columbium carbide (NbC) [P6₃/mmc] by PBE => atomic volume 11 A^3/atom [measured: NbC (Fm-3m): volume 11.16 Å³/atom (diffraction)]
MoVS2Se2 [P-6m2], neutral Se vacancy, 24-atom cell by PBE+D3(BJ) => average displacement of first-nearest-neighbor atoms away from the defect site -0.047 Å, maximum displacement of a host atom from its unrelaxed position 0.058 Å